Calculated properties

formula	symmetry	case	method	result	observed
spinel Cr2Se4Zn	-	-	SCAN	volume 20.7 Å³/atom	-
Au2CrO4Sc	#164	-	DFT (PBE)	lattice constant a 3.158 Å; lattice constant c 12.26 Å; density 8.704 g/cm³; mean distance to the nearest neighbour 2.067 Å	-
CoPd	#166	-	DFT (PBE)	net magnetic moment 1.10 μB/atom	CoPd (alloy, Fm-3m): saturation moment per atom 1.165 μB (magnetic induction)
LuBiAl2O6	Fm-3m	at 9 GPa	DFT (PBEsol)	volume 9.7 Å³/atom	-